Task: estimate the DFT-HSE06 result for the Li_Ga defect in Al3 Ba3 Ga2 [P6₃/mmc] (on 1 of 8 sublattice sites).
Answer: electronic density of states near the Fermi level (within about 0.4 eV) 0.369 states/eV per atom

Q: What does DD-PBE0 give for wurtzite InP [P63mc]?
A: The theoretical widest DOS gap near the Fermi level EF is 1.309 eV and the theoretical E_LUMO − E_HOMO is 1.309 eV.
When InP (P63mc) is measured, the band gap is 1.42 eV (nanostructure, 300 K, photoluminescence).